Simulation summary

WC gives a (001) slab of cubic zirconium nitride (20.4 Å thick film) a DOS near EF (about ±0.2 eV) of 0.338 states/eV per atom. r2SCAN predicts that the Au_Ag defect in B11 AgZr (1 out of 16) has a lattice constant a of 3.487 angstrom, a unit-cell edge length c of 6.575 angstrom, an average distance from the dopant site to its 14 nearest neighbors of 3.128 angstrom and a relative change in volume per atom of -0.067 %. PBEsol gives a (010) slab of ordered Hf0.5Zr0.5O2 (Pc) (5.0 Å thick film) an electron affinity (EA) of 3.84 eV. PET-OMat-S+D3(BJ) (machine-learned potential) gives the N_S defect in ZnCdSSe (Pmm2) (1 out of 8) an energy of substitution of 2.77 eV. PBE predicts that GaSb (gallium antimonide) (P4/mmm) has a V/N of 25.2 Å^3/atom. PBE+D3(BJ) gives a 2D form of ReSTe (R3m) (number of layers: 1) a DOS near EF (about ±0.2 eV) of 0.754 states/eV per atom. PBE predicts that a (11-20) slab of NiAs-type chromium antimonide (6.0 Å thick film) has a surface energy per unit area of 1.09 J/m². PBEsol gives YLiS2 (R-3m) a lattice constant a of 3.862 angstrom, a unit-cell edge length c of 18.21 angstrom, a crystal density of 3.389 g/cm³, a mean nearest-neighbour (NN) spacing of 2.692 angstrom and a minimum atomic pair distance r_min of 2.687 angstrom. Experimentally, YLiS2 (R-3m) has a = 3.898, c = 18.56 Å. PBE predicts that the neutral V_In defect in AlInCdO4 (R3m) (supercell of 28 atoms) has a total spin moment ms of the cell of 3 μ_B and a max. atomic spin moment ms of 0.410 μ_B. r2SCAN gives Co3Ti3GeSi2 (P-6) (remark: doubtful: it includes the strain energy of another functional's geometry) a formation energy of -0.69 eV/atom. PBEsol gives a (001) slab of bronze-phase titanium dioxide (6.3 Å thick film) a VBM depth below vacuum of 6.93 eV. When TiO2 (P42/mnm) is measured, the ionisation energy is 7.36 eV (single crystal, (001) face, photoelectron spectroscopy). PET-OMat-S (machine-learned potential) predicts that a neutral Ga-on-Sb antisite (site 4 of 5) in In3GaAlSb5 (R3m) (40-atom cell, from the pure elements) has a formation energy of 1.13 eV. GFN1-xTB (tight binding) gives the neutral H_i defect in ordered Ge0.125Si0.875 (R3m) (+1% equibiaxial strain in (0001) ∥ cubic {111}, supercell size: 32 atoms) a calculated energy separation between the highest filled and lowest empty states of 0.000 eV. PET-OMAD-S+D3(BJ) (machine-learned potential) predicts that a sheet of WMoS2Se2 (Pm) (2 layers) has a cleavage energy of 0.92 J/m². PBE+D3(BJ) gives a 2D form of ordered Sb2S1.5Se1.5 (P2/m) (N = 2 layers) a conduction-band effective mass of 0.14 m_0. PBEsol predicts that the C_N defect (site 6 of 8) in GeSi2N4 (Pm) (1 out of 16) has a total spin moment ms of the cell of 1 μ_B and a max. atomic spin moment ms of 0.223 μ_B. MACE-MPA-0+D3(BJ) (machine-learned potential) gives α-strontium disilicide a V/N of 22.4 Å^3/atom. In the lab, it shows a volume of 23.26 Å³/atom (diffraction). r2SCAN gives the Sb_Si defect (site 1 of 2) in ScSi2TaO8 (I-4m2) (1 out of 6) an energy of substitution of 8.38 eV. vdW-DF-cx gives a 2D form of ordered Zr0.5Ti0.5Te2 (P2/m) (number of layers: 1) (remark: doubtful: the k-mesh, or the interpolation on it, may be too coarse) a DOS near EF (about ±0.2 eV) of 0.323 states/eV per atom. PBE gives a 2D form of Pt2SeSTe2 (remark: doubtful) a VBM depth below vacuum of 5.90 eV. r2SCAN+D3(BJ) gives a 2D form of 2H-lead iodide (N = 2 layers) a mean nearest-neighbour (NN) spacing of 3.244 angstrom, a vertical height h between the lowest and highest atoms of 10.84 angstrom and a mean spacing of neighbouring layers of 7.085 angstrom. HSE03 predicts that ZnGaScO4 (R3m) has a calculated Eg of 3.97 eV. WC gives Pd2LaAs2 (I4/mmm) (remark: doubtful: it includes the strain energy of another functional's geometry) a formation energy of -0.91 eV/atom. PBE predicts that a (10-10) slab of Al2NP (R-3m) (4.6 Å thick film) (remark: doubtful: the k-mesh, or the interpolation on it, may be too coarse) has a DOS near EF (about ±0.2 eV) of 0.307 states/eV per atom. PET-OMat-S (machine-learned potential) gives Co4Ir (C2/m) a formation energy of 0.04 eV/atom. PBEsol gives a (010) slab of GaIn2P2As (Imm2) (18.4 Å thick film) a surface energy per unit area of 0.72 J/m². revPBE gives ordered Mg0.5Zn0.5O (P4/mmm) a V/N of 10.1 Å^3/atom. PBE predicts that the (11-20) surface of ZnAl (R-3m) (5.7 Å film) has a vacuum work function of 4.29 eV. PET-OMat-S (machine-learned potential) gives ordered AlP0.5As0.5 (R3m) a formation energy of -0.55 eV/atom. PBEsol+D3(BJ) gives a 2D form of GaInSeTe (P3m1) (N = 4 layers) a calculated min. direct gap of 0.261 eV. LDA predicts that a (110) slab of InLi (Pm-3m) (4.7 Å thick film) (remark: doubtful: it includes the strain energy of another functional's geometry) has a surface energy per unit area of 0.58 J/m². revPBE predicts that orthorhombic indium vanadate has a formation energy of -2.05 eV/atom.